Simulation summary

[r²SCAN+D3(BJ)] ordered GaTe0.5Se0.5 (No. 8), 2D slab, 1L: computed min. direct gap = 1.929 eV; vs experiment: GaTe0.5Se0.5 (alloy, monoclinic, C2/m): band gap = 1.8 eV (nanostructure, photoluminescence)
[DFT (LDA)] VSb2 (No. 140), (101) facet, d_slab = 4.2 Å: work function Φ = 4.47 eV
[r²SCAN+D3(BJ)] Cu2WP2Cl2 (No. 42), 2D slab, 4L: computed energy band gap = 0.00 eV
[DFT-PBE] ScIn3O6 (No. 146): ΔEf = -2.04 eV/atom
[DFT (LDA)] BiSbTe3 (No. 10) (remark: without LO-TO splitting): maximum zone-center phonon frequency (no LO-TO splitting) = 160 cm^-1; vs experiment: BiSbTe3 (alloy, R-3m): highest zone-centre phonon = 155.5 cm⁻¹ (Raman)
[DFT-PBE] ordered In0.5Al0.5P (No. 156), Pb replacing Al, substituted fraction x = 1/9 (remark: doubtful): total spin moment per cell = 0.498 μ_B, maximum spin magnetic moment on a single atom = 0.049 μ_B
[PW91] AgAuCu3Al5 (No. 8): electronic density of states near the Fermi level (within about 0.4 eV) = 0.228 states/eV per atom
[DFT-PBEsol] 1T-PdTe2, neutral H interstitial defect, 27-atom cell, Pd-rich growth conditions: formation enthalpy = 0.82 eV
[WC] Cs3RbGa4S8 (C2) (remark: doubtful: it includes the strain energy of another functional's geometry): ΔEf = -1.07 eV/atom
[DFT-PBEsol] W3GeSi5 (No. 42), neutral O interstitial defect, 27-atom supercell, referenced to the pure elements: formation enthalpy = 1.56 eV
[HSE06@PBE] ordered LiGa0.5Al0.5O2 (No. 12), (010) facet, d_slab = 5.8 Å: electron affinity (EA) = 2.83 eV
[PET-OMat-S (machine-learned potential)] MnP-type PtSi: atomic volume = 15.3 A^3/atom; vs experiment: volume = 14.79 Å³/atom (diffraction)